1. trigonal SrMn2As2 (P-3m1): HSE06 fit to orders, Monte Carlo (remark: classical, and 356 K with the quantum factor) Néel temperature by the fit to orders in HSE06 254 K [experimental value: Néel temperature = 120 K (by heat capacity, on a single crystal)]
2. PtF2 (P21/c): HSE06 fit to orders, Monte Carlo (remark: classical, and 451 K with the quantum factor) Néel temperature by the fit to orders in HSE06 225 K
3. Mn4Al2B4O12Te (I-42m), transition: Néel: HSE06 fit to orders, Monte Carlo Néel temperature by the fit to orders in HSE06 16 K
4. orthorhombic BaLaFeMoO6 (Amm2), couplings: orders-hse06, transition: Néel, kelvin: 300: HSE06 fit to orders, Monte Carlo (remark: classical, and 596 K with the quantum factor) Néel temperature by the fit to orders in HSE06 345 K
5. rhombohedral MnTcO3 (R3c), transition: Néel: HSE06 fit to orders, Monte Carlo Néel temperature by the fit to orders in HSE06 365 K
6. monoclinic Fe2VO5 (C2/c), transition: Néel: HSE06 fit to orders, Monte Carlo Néel temperature by the fit to orders in HSE06 281 K